Simulation summary

Formula & Symmetry & System & Method & Result & expt. \\
\hline
PdIr$_{2}$ & I4/mmm & biaxially strained by +1.6% in the (001) plane & PET-OMat-S (machine-learned potential) & E(ε) − E(0) 9.076 meV atom⁻¹; average in-plane stress (σ$_{xx}$ + σ$_{yy}$)/2 (tensile > 0) 6.023 GPa & - \\
Zr$_{3}$SrBa$_{2}$O$_{9}$ & Pmm2 & - & HSEsol & computed E$_{g}$^dir 4.956 eV & - \\
ReMo$_{2}$S$_{5}$Se & P3m1 & [1-100], [0001] shear strain component = +1.8% & PBE+D3(BJ) & average nearest-neighbor distance 2.410 Å; d$_{min}$(Se–first shell) 2.518 Å; distance from Se to its farthest first-shell neighbor 2.521 Å & - \\
calcium fluoride (CaF$_{2}$) & Fm-3m & -0.75% axial strain in the [110] direction & PBE & volume 14.0 Å3/atom & unstrained CaF2 (Fm-3m): volume = 13.59 Å³/atom (298 K, diffraction) \\